Computed values

1. Remeika phase La₃Co₄Sn₁₃, substitutional zinc on the tin site (12-fold site), 1 out of 26: r²SCAN substitution energy 0.1 eV
2. tetrataenite (NiFe), (110) surface plane, 14.0 Å thick film: GGA-PBEsol magnetic moment 1.6 μB per atom
3. NaSb in P2₁/c, monoclinic, (001) surface plane, 16.4 Å thick film: LDA ionization energy 3.6 eV
4. Zr2GaBi in Amm2, (010) surface, 7.8 Å film: PET-OMAD-S (machine-learned potential) surface energy 1.5 J/m²
5. MgZn₂O₃ in P3m1, trigonal, substitutional iron on the zinc site (site 4 of 4), Fe doping level: 25%: HSE calculated widest gap near the Fermi level 1.448 eV, calculated gap between filled and empty levels 0.000 eV, net spin moment of the cell 4.08 μB, largest spin moment on one atom 3.785 μB; vs measured: MgZn2O3 (alloy, P63mc): band gap 3.99 eV (film, optical transmission)
6. CdHgTe₂ in Cm, monoclinic, neutral missing cadmium atom (site 1 of 3), 36-atom host supercell, chemical potentials taken from the elemental phases: r²SCAN (remark: doubtful: it includes the strain energy of another functional's geometry) formation energy 2.2 eV
7. SrNbO₃ in C2/m, monoclinic: rev-vdW-DF2 density of states within about 0.4 eV of the Fermi level 0.247 states/eV per atom
8. Mg₃O₂Se in P3̄m1, trigonal, (112̄0) surface plane, 6.6 Å thick film: GGA-PBE electron affinity 3.7 eV
9. BAl₂As₂Sb in Imm2, orthorhombic, (100) surface plane, 3.9 Å thick film: PBE+D3(BJ) electron affinity 3.8 eV
10. NaLiO8Cl2 in Amm2: GGA-PBE electron effective mass 0.71 electron masses
11. Ga₅As₄Sb in Cm, monoclinic, (010) surface plane, 8.2 Å thick film: HSE06@PBE calculated smallest direct gap 1.753 eV
12. Pd₃PtGe₂Si₂ in Pm, monoclinic: GGA-PBEsol formation energy -0.6 eV per atom
13. palladium monosilicide in Pmmn, orthorhombic, (001) surface plane, 10.0 Å thick film: WC (remark: doubtful: it includes the strain energy of another functional's geometry) surface energy 1.2 J/m²
14. ScInAl2N4 in I-4, under -1% of biaxial strain in the (001) plane: GGA-PBEsol lattice constant a 4.640 Å, lattice constant c 9.198 Å
15. L12 TaCo₃, (111) surface plane, 8.3 Å thick film: GGA-PBE work function 4.9 eV
16. Ge₄Se₃S in R3m, rhombohedral: rVV10 density 4.829 g/cm³, mean distance to the nearest neighbour 2.611 Å, lattice constant a 7.946 Å, lattice constant c 10.56 Å, mean distance from S to its 3 nearest neighbours 2.548 Å, mean distance from Se to its 3 nearest neighbours 2.703 Å
17. SnSi₂Ge₃ in Cm, monoclinic: GGA-PBEsol lattice constant a 13.41 Å, lattice constant b 4.046 Å, lattice constant c 5.728 Å
18. Ce₃ZrO₈ in Pm3̄m, cubic: MACE-MPA-0 (machine-learned potential) formation energy -3.6 eV per atom
19. EuZn₂PAs in P3m1, trigonal, (112̄0) surface plane, 8.2 Å thick film: r²SCAN largest spin moment on one atom 6.581 μB
20. Fe₂AsCl in P4mm, tetragonal, two-dimensional (2D) nanosheet, 1-layer slab: LDA (remark: doubtful) work function 5.4 eV
21. HfSiO in P4/nmm: MACE-MPA-0 (machine-learned potential) volume 13 Å³ per atom
22. Ge₂STe in Cm, monoclinic, (010) surface plane, 4.0 Å thick film: GGA-PBEsol electron affinity 4.0 eV
23. SiGe in P-3m1, P substituting for Ge (site 2 of 3), 1 in 24: r2SCAN+rVV10 (remark: doubtful: the moment doesn't fit the electron count, so bands are partly filled on this k-mesh) net spin moment of the cell 0.750 μB, largest spin moment on one atom 0.031 μB
24. Nb2Br3Cl5 in P1: PBE+D3(BJ) density 3.812 g/cm³, mean distance to the nearest neighbour 2.439 Å, lattice constant a 6.876 Å, lattice constant b 6.879 Å, lattice constant c 7.223 Å, mean distance from Cl to its nearest neighbour 2.450 Å
25. ZnHg₂S₂Se in P1, triclinic: Stillinger-Weber (force field) shear modulus (Hill average) 25.38 GPa, Young's modulus (Hill average) 67.80 GPa, highest zone-centre vibration of the computed cell 421.3 cm⁻¹, energy of mixing from Hg3S2Se and Zn3S2Se in the Cm structure 8.981 meV/atom
26. Ge₂SiC in P3m1, trigonal: LAK density of states within about 0.4 eV of the Fermi level 0.090 states/eV per atom
27. Zr2ScN3 in Immm: PET-OMat-S (machine-learned potential) volume 12 Å³ per atom
28. Ti₈CN₇ in Cmmm, orthorhombic: r²SCAN lattice constant a 6.010 Å, lattice constant b 12.03 Å, lattice constant c 4.250 Å
29. Rb₂SnBrCl₅ in I4mm, tetragonal: SevenNet-l3i5 (machine-learned potential) volume 32 Å³ per atom
30. IrCoGeSi in P2₁, monoclinic, (001) surface plane, 9.4 Å thick film: GGA-PBEsol surface energy 1.7 J/m²
31. ReSTe in F-43m, (001) surface, 10.2 Å film: GGA-PBE work function 4.6 eV
32. HfSTe in P6̄m2, hexagonal, substitutional chlorine on the sulfur site, 1 out of 8: LDA (remark: doubtful: it includes the strain energy of another functional's geometry) substitution energy -0.6 eV